Computed values

According to rev-vdW-DF2, a free-standing 2D crystal of PbGa2GeTe2 [C2/m] (1 monolayer) has a ΔHf of -0.05 eV per atom.

According to DFT-PBEsol, TaNbO5 [P-1] has a ΔHf of -2.79 eV per atom.

At the SevenNet-0 (machine-learned potential) level, Li3ZnSn [R3m] shows a ΔHf of -0.33 eV per atom.

At the DFT-PBEsol level, C14 Mg2Y [P63/mmc] shows a ΔHf of -0.08 eV per atom. Experimentally, it has a formation enthalpy of -36.01 kJ/mol (calorimetry).

At the DFT-PBE level, Ta4SiC3 [Pm-3m] shows a ΔHf of -0.13 eV per atom.

At the SevenNet-0+D3(BJ) (machine-learned potential) level, a free-standing 2D crystal of Sb2S3 [Pnma] (1 monolayer) shows a ΔHf of -0.26 eV per atom.

At the PET-OMAD-S (machine-learned potential) level, PtPdSi2 [Pmn2_1] shows a ΔHf of -0.69 eV per atom.

According to DFT-PBEsol, Mg3ZnTe4 [P6_3mc] (remark: doubtful: it includes the strain energy of another functional's geometry) has a ΔHf of -0.70 eV per atom.

According to PET-OMat-S (machine-learned potential), ScIn2Ga3Al6P12 [P1] has a ΔHf of -0.51 eV per atom.

At the PET-OMat-S+D3(BJ) (machine-learned potential) level, cubic BAs [F-43m] shows a ΔHf of -0.02 eV per atom.

According to DFT-PBEsol, B2NAs [Cm] has a ΔHf of -0.05 eV per atom.

At the DFT-PBE level, Sc4AlRu3 [Im-3m] shows a ΔHf of -0.50 eV per atom.

At the DFT-PBEsol level, Re3MoTe8 [Pm] (remark: doubtful: it includes the strain energy of another functional's geometry) shows a ΔHf of -0.07 eV per atom.

At the DFT (LDA) level, MgZnCdO3 [Cm] (remark: doubtful: it includes the strain energy of another functional's geometry) shows a ΔHf of -1.79 eV per atom.

At the PBEsol+D3(BJ) level, Cd2Zn2S3Se [Pm] (remark: doubtful: it includes the strain energy of another functional's geometry) shows a ΔHf of -0.68 eV per atom.

At the DFT-PBEsol level, CaZrSi2 [Amm2] (remark: doubtful: it includes the strain energy of another functional's geometry) shows a ΔHf of -0.64 eV per atom.

At the DFT-PBEsol level, alpha-LiAlO2 [R-3m] shows a ΔHf of -2.80 eV per atom. In the lab, LiAlO2 (γ, P41212) shows a formation enthalpy of -1188.7 kJ/mol (298.15 K, solution calorimetry).

According to PET-MAD-S 1.6 (machine-learned potential), InGa2As3 [P3m1] has a ΔHf of -0.40 eV per atom.

At the DFT-PBEsol level, Cd2SeTe [R3m] (remark: doubtful: it includes the strain energy of another functional's geometry) shows a ΔHf of -0.44 eV per atom.

At the vdW-DF-C09 level, L11 PtCu [R-3m] (remark: doubtful: it includes the strain energy of another functional's geometry) shows a ΔHf of -0.12 eV per atom.

According to PET-OMat-S+D3(BJ) (machine-learned potential), Zr2Pt2GeSi [R3m] has a ΔHf of -1.01 eV per atom.

At the DFT-PBEsol level, HfZr4N5 [Immm] shows a ΔHf of -1.97 eV per atom.

At the PBEsol+D3(BJ) level, Sn2TeSSe2 [P2/m] (remark: doubtful: it includes the strain energy of another functional's geometry) shows a ΔHf of -0.32 eV per atom.

At the DFT (r2SCAN) level, GaAl3Sb3As [Amm2] shows a ΔHf of -0.29 eV per atom.